Task: estimate the GGA-PBEsol result for a Zn3S2Se(100) slab (Imm2) (3.8 Å thick film).
Answer: electron affinity 2.75 eV

Q: What does LAK give for a Ba2YNbO6(110) slab (Fm-3m) (9.0 Å thick film)?
A: The electron affinity is 3.06 eV.

Q: What does revPBE give for MnCoFe3Ni3 (P-4m2)?
A: The density of states within about 0.4 eV of the Fermi level is 1.112 states/eV per atom, the spin polarisation near the Fermi level is -32.26 % and the largest spin moment on one atom is 2.833 μB.

Task: estimate the LDA result for rock-salt CdO.
Answer: shear modulus (Hill average) 65.33 GPa, Young's modulus (Hill average) 175.2 GPa, elastic constant C11 298.5 GPa, elastic constant C12 126.1 GPa, elastic constant C44 54.20 GPa and Poisson's ratio (Hill average) 0.341

Q: What does PBEsol+D3(BJ) give for the neutral tellurium vacancy (next to 3 Bi and 3 Sb) in BiSbTe3 (P-1) (30-atom supercell, referenced to the pure elements) (remark: doubtful: it includes the strain energy of another functional's geometry)?
A: The formation energy is 2.24 eV.

Task: estimate the PET-OMat-S (machine-learned potential) result for the neutral aluminum vacancy in RuCoAl2 (Fm-3m) (32-atom supercell, referenced to the pure elements).
Answer: formation energy 4.04 eV

Q: What does GGA-PBE give for α-PbO2-type GeO2 (Pbcn)?
A: The theoretical widest gap near the Fermi level is 2.009 eV and the theoretical gap between filled and empty levels is 2.009 eV.
When GeO2 (rutile, P42/mnm) is measured, the band gap is 4.68 eV.

Q: What does LDA give for 3R-WS2 (R3m)?
A: The theoretical band gap is 0.83 eV.
When it is measured, the optical gap is 2.07 eV (3R).

Q: What does GGA-PBE give for Ca3MgTe8 (R-3) (remark: doubtful)?
A: The mean electron effective mass is 0.87 electron masses.

Q: What does GGA-PBE give for an ordered CdS0.75Se0.25(010) slab (Cm) (4.2 Å thick film)?
A: The ionization potential is 6.08 eV.

Q: What does HSEsol give for the (100) surface plane of stishovite (SiO2) (P42/mnm) (6.3 Å thick film)?
A: The theoretical band gap is 6.50 eV.
Measurements on bulk SiO2 (P42/mnm) find an optical gap of 8.75 eV (single crystal, 290 K, optical absorption threshold).

Task: estimate the GGA-PBE result for ZnGePAs (R3m).
Answer: formation energy -0.07 eV per atom

Q: What does GGA-PBEsol give for a neutral indium-on-yttrium antisite defect (site 1 of 2) in Y2ScInN4 (R3m) (32 atoms per supercell)?
A: The theoretical widest gap near the Fermi level is 1.082 eV and the theoretical gap between filled and empty levels is 1.082 eV.

Q: What does PBE0@PBE give for a neutral antimony-on-arsenic antisite defect in Al3As2Sb (Imm2) (30 atoms per supercell)?
A: The theoretical widest gap near the Fermi level is 2.279 eV and the theoretical gap between filled and empty levels is 2.279 eV.

Task: estimate the r²SCAN result for a copper dopant on an iron site (site 3 of 3) in Fe7Ru (P-6m2) (1-in-21 replacement) (remark: doubtful).
Answer: change in volume per atom 20.60 %

Task: estimate the MACE-MPA-0 (machine-learned potential) result for MnVO4 (Cmmm) (remark: without LO-TO splitting).
Answer: highest zone-center phonon frequency 684 cm⁻¹

Q: What does HSE give for zinc-blende GaAs (F-43m)?
A: The theoretical band gap is 1.41 eV.
Experiment gives GaAs (F-43m) a band gap of 1.42 eV (sphalerite, 298 K).

Task: estimate the PET-OMat-S (machine-learned potential) result for CoNiCu (P3m1).
Answer: bulk modulus 177 GPa

Task: estimate the r²SCAN result for zinc-blende InSb.
Answer: lattice constant a 6.557 Å
As measured, InSb (F-43m) has a = 6.48 Å (cubic).

Task: estimate the GGA-PBE result for a VPtNi(010) slab (Imm2) (5.5 Å thick film).
Answer: mean distance to the nearest neighbour 2.518 Å, distance between the film's outermost nuclei 3.695 Å and shortest distance between two atoms 2.494 Å

Q: What does CHGNet 0.3.0+D3(BJ) (machine-learned potential) give for an orthorhombic MgSiN2(100) slab (Pna21) (13.3 Å thick film)?
A: The surface energy is 1.97 J/m².

Task: estimate the GGA-PBEsol result for the neutral molybdenum vacancy in Nb3MoN4 (Pmm2) (32 atoms per supercell).
Answer: mean outward shift of the defect site's first shell of neighbours 0.100 Å and largest shift of a host atom 0.124 Å

Q: What does r²SCAN give for a neutral zinc self-interstitial in ordered Cd0.5Zn0.5O (Cm) ((10-10) biaxial strain ε = +3% (indexed on the ordered crystal's axes), 36 atoms per cell, elemental reference states)?
A: The formation energy is 0.57 eV.

Q: What does GGA-PBE give for a tantalum dopant on a niobium site in WC-type NbN (Ta doping level: 5.56%)?
A: The lattice constant a is 2.959 Å, the lattice constant c is 2.882 Å, the mean distance from the doped site to its 6 nearest neighbours is 2.225 Å and the change in volume per atom is 0.011 %.

Q: What does GGA-PBE give for Zr substituting for Hf in C15 HfFe2 (Fd-3m) (12.5% Zr)?
A: The lattice constant a is 6.985 Å, the mean distance from the doped site to its 16 nearest neighbours is 2.935 Å and the change in volume per atom is 0.268 %.

Task: estimate the GGA-PBE result for a film with its surfaces parallel to the (110) planes of InP (t ≈ 8 Å, outermost P atoms replaced with N).
Answer: electron affinity 4.63 eV

Q: What does HSEsol give for a sheet of MoO3-II (P21/m) (2 layers)?
A: The theoretical smallest direct gap is 4.124 eV.
As measured, MoO3 (orthorhombic alpha-MoO3, Pnma) has a smallest direct gap of 3.2 eV (nanostructure, diffuse reflectance spectroscopy).

Task: estimate the GGA-PBE result for a neutral Mg-on-Zn antisite (site 1 of 4) in MgZn4O5 (Cm) (30-atom cell, from the pure elements).
Answer: formation energy -2.45 eV

Q: What does GGA-PBEsol give for Cu3ZnPd2 (P-3m1)?
A: The density is 10.13 g/cm³, the mean distance to the nearest neighbour is 2.539 Å, the lattice constant a is 4.163 Å, the lattice constant c is 5.120 Å, the mean distance from Zn to its 8 nearest neighbours is 2.549 Å and the mean distance from Pd to its 8 nearest neighbours is 2.555 Å.

Task: estimate the GGA-PBEsol result for Si2P2S (Cmc21).
Answer: lowest optical phonon at the zone centre (negative if imaginary) 90.05 cm⁻¹

Q: What does HSE give for a GaAl3As3Bi(11-20) slab (R3m) (4.1 Å thick film)?
A: The theoretical band gap is 2.30 eV.

Task: estimate the HSE result for a Ga2AlAsSb2(100) slab (Imm2) (8.5 Å thick film).
Answer: theoretical band gap 1.22 eV